Compound & Symmetry & Case & Functional & Remark & Largest local spin magnetic moment μ$_{spin}$ [Bohr magnetons] & measured \\
\hline
tetragonal Ba$_2$MnTeO$_6$ & I4/mmm & - & DFT-PBEsol & not the ground state & 4.109 & Ba2MnTeO6 (Fm-3m): ordered moment = 4.34 μB (for Mn, 2.1 K, neutron powder diffraction) \\
tetragonal Tl$_2$VI$_5$Br & I4mm & - & DFT-r2SCAN & - & 1.356 & - \\
rhombohedral GdTlSe$_2$ & R$\bar{3}$m & - & DFT-HSE06 & - & 6.873 & - \\
InCrBF6 & P1 & spins parallel & DFT-PBEsol & - & 3.573 & - \\
tetragonal Tl$_2$MnSiTe$_4$ & I$\bar{4}$2m & - & MS-B86bl & - & 4.370 & - \\
monoclinic In$_2$VF$_6$ & C2/m & spins alternating (001) planes & DFT-r2SCAN & - & 1.110 & - \\
triclinic C$_6$H$_{16}$CoN$_{10}$O$_8$ & P$\bar{1}$ & +3.6% biaxial strain in the (001) plane, other dimensions held & r2SCAN0 & - & 2.801 & - \\
rhombohedral Ba$_3$NiO$_4$ & R$\bar{3}$c & - & vdW-DF & - & 1.256 & - \\
KNiRhCl6 & P-31m & - & OFR2 & - & 1.369 & - \\
MnSn2TaO8 & Immm & - & r2SCAN-L & - & 3.639 & - \\
rhombohedral MnNiTe & R3m & on the lattice of MnPdTe & DFT-HSE06 & - & 4.410 & - \\
monoclinic Fe$_2$As$_2$O$_7$ & P2$_1$/c & on the lattice of Fe2P2O7 & DFT-HSE06 & - & 3.496 & - \\